Compound & Space group & System & lab value & Theory & Remark & Result \\
\hline
FeClF$_6$ & P2$_1$ & - & - & r2SCAN with spin–orbit coupling & - & MAE density 0.015 MJ/m³ \\
VNiSb & P4/nmm & - & - & r2SCAN with spin–orbit coupling & - & magnetocrystalline energy -0.018 meV per magnetic atom \\
Ba4MgSbO8 & Cmmm & - & - & r²SCAN & - & Curie point 85 K; magnetic transition temperature from mean-field theory (MFT) 168 K; paramagnetic Curie temperature θ$_p$ 168 K; magnon energy bandwidth 319 meV; spin-wave stiffness 418 meV Å²; exchange constant A 0.75 pJ/m \\
CsEu$_2$F$_7$ & C2/m & - & - & r²SCAN & - & magnetization M 1.20 μ_B/atom \\
Sr$_2$AuSb$_2$ & C2/m & 197Au Mössbauer spectroscopy & - & r2SCAN+rVV10 & - & QS(Au) 4.17 mm/s; principal component of the electric field gradient at the gold site 39.1 ×10²¹ V/m²; η of the EFG at Au 0.19 \\
BiGaTeO$_6$ & P312 & point defect Cr$_{Ga}$, growth conditions giving the lowest defect formation energy & - & r2SCAN with HSE06 band edges & further charges may be stable & formation energy with the Fermi level at midgap -0.01 eV \\
TiSb$_2$ (112) on top of SiC (111)B (F$\bar{4}$3m) & - & - & - & r2SCAN+rVV10 & - & minimum interfacial distance 2.16 Å \\
BiTaO4 & Pnna & W on Ta's site, in the growth that favours it most & - & r2SCAN with HSE06 band edges & further charges may be stable & formation energy with the Fermi level at midgap -0.67 eV \\
Cs3TlHg2Br8 & P-3m1 & - & - & r2SCAN+rVV10 & - & principal component of the electric field gradient at the mercury site -19.3 ×10²¹ V/m²; η of the EFG at Hg 0.00; modulus of the mercury nuclear quadrupole coupling e²Qq/h 181 MHz; highest zero-field quadrupole resonance frequency of the Hg nuclei 90.3 MHz \\
CaIrO$_3$ (calcium iridate) & Pnma & - & - & r²SCAN & - & principal component of the electric field gradient at the iridium site 12.1 ×10²¹ V/m²; η of the EFG at Ir 0.57 \\
half-Heusler niobium iron antimonide & - & - & a = 5.956 Å (300 K, powder XRD) & revTPSS & - & a-axis lattice constant 5.891 Å \\
Au$_2$InAl$_2$ & P6$_3$/mmc & 197Au Mössbauer spectroscopy & - & r²SCAN & - & QS(Au) -1.14 mm/s; principal component of the electric field gradient at the gold site -10.7 ×10²¹ V/m²; η of the EFG at Au 0.00 \\
YZr2Ti2 & P4/mbm & - & - & r²SCAN & - & min E(other magnetic orders) − min E(altermagnetic orders) 2.1 meV per magnetic atom \\
CuZn(OH)$_3$Cl & P2$_1$/m & calculated at 300 K & - & r2SCAN+rVV10 & - & heat-capacity-weighted anharmonic phonon linewidth as a percentage of frequency 3.0 \\
a-Sc$_{0.8}$Y$_{0.2}$O$_{1.5}$/SiGe$_3$ gate stack & - & - & - & r²SCAN & a learned potential made the glass; this method failed its lab check & insulator mass density ρ 3.964 g/cc; ε$_{inf}$ (insulator) 4.059 \\
Ca$_5$In$_2$Sb & I4/mcm & - & - & r²SCAN & - & number of electrons in occupied 5s states per In atom 1.5; In 5s-band center vs. E$_F$ (occupied states) -5.25 eV; number of electrons in occupied 5p states per In atom 3.4; In 5p-band center vs. E$_F$ (occupied states) -1.16 eV; number of electrons in occupied 5s states per Sb atom 1.8; Sb 5s-band center vs. E$_F$ (occupied states) -9.10 eV \\
a-Al$_{0.8}$Si$_{0.2}$O$_{1.6}$/InGaAs$_2$ gate stack & - & - & - & r²SCAN & a learned potential made the glass; this method failed its lab check & insulator mass density ρ 2.727 g/cc; ε$_{inf}$ (insulator) 2.516 \\
half-Heusler hafnium nickel stannide & - & - & volume 18.77 Å³/atom (diffraction) & MS2 & - & volume per atom 18.3 Å³ per atom \\
Sr$_2$Zn$_2$Sb$_2$O & P6$_3$/mmc & holes & - & r2SCAN with spin–orbit coupling & The undoped crystal's own electrons and holes change the coefficient by 10 μV/K or more up to 10¹⁸ per cm³ at 900 K, and the second set's often at heavier doping and lower temperature too. Those values hang on the gap, and on giving electrons and holes the same relaxation time. r2SCAN usually makes a gap too narrow. HSE06 gives these bands a gap of 0.94 eV & highest power factor normalised by the relaxation time at 600 K with a Seebeck coefficient of magnitude no less than 100 microvolts per K 6.9 ×10¹⁰ W/(m K² s) \\
ordered In$_{0.8}$Ga$_{0.2}$ & P4/nbm & - & - & r²SCAN & - & energy above the ground-state hull 27 meV/atom \\
NaAsS$_2$ & P2$_1$/c & - & - & HSE06 with spin–orbit coupling & - & intrinsic charge-carrier density (n$_i$, 900 K) 5.2e+14 per cm³ \\
Ta$_2$CrCo$_3$ & R$\bar{3}$m & - & - & r²SCAN & - & B/G 2.37 \\
SrMg11Au & C2/m & - & - & r²SCAN & - & principal component of the electric field gradient at the gold site -2.47 ×10²¹ V/m²; η of the EFG at Au 0.16 \\
Ta$_2$FeIr$_9$ & P4/mmm & - & - & r2SCAN with spin–orbit coupling & - & MAE density -6.31 MJ/m³; magnetocrystalline energy -6.9 meV per magnetic atom \\
VIrGe & P$\bar{6}$m2 & - & - & r²SCAN & - & principal component of the electric field gradient at the iridium site 9.09 ×10²¹ V/m²; η of the EFG at Ir 0.00 \\
MnZn$_2$ & P$\bar{6}$2m & - & - & r2SCAN with spin–orbit coupling & - & orbital moment of Mn for c-axis magnetisation 0.009 μ_B; orbital moment of Mn for a-axis magnetisation 0.007 μ_B \\
Y$_5$AuZn$_4$ & P4/mmm & - & - & r²SCAN & - & principal component of the electric field gradient at the gold site -8.80 ×10²¹ V/m²; η of the EFG at Au 0.00; modulus of the gold nuclear quadrupole coupling e²Qq/h 116 MHz; highest zero-field quadrupole resonance frequency of the Au nuclei 58.2 MHz \\
NiPt$_{12}$Cu$_6$ & R$\bar{3}$ & - & - & r²SCAN & - & principal component of the electric field gradient at the nickel site 5.62 ×10²¹ V/m²; modulus of the nickel nuclear quadrupole coupling e²Qq/h 22.0 MHz; highest zero-field quadrupole resonance frequency of the Ni nuclei 11.0 MHz \\
Nb$_2$V$_3$Mn & R$\bar{3}$m & - & - & r2SCAN with spin–orbit coupling & - & MAE density -0.21 MJ/m³; magnetocrystalline energy -0.12 meV per magnetic atom \\
Ti$_2$CrIr & P4/mmm & 193Ir Mössbauer spectroscopy & - & r²SCAN & - & QS(Ir) 3.09 mm/s; principal component of the electric field gradient at the iridium site 20.0 ×10²¹ V/m²; η of the EFG at Ir 0.00 \\
RuTe2 & Pa-3 & - & - & HSE06 with spin–orbit coupling & - & thermopower S (undoped, T = 600 K) -314 μV K⁻¹; thermopower S (undoped, T = 900 K) -244 μV K⁻¹ \\
CsKMoBr$_6$ & P312 & - & - & r2SCAN with spin–orbit coupling & - & orbital moment of Mo for c-axis magnetisation 0.000 μ_B \\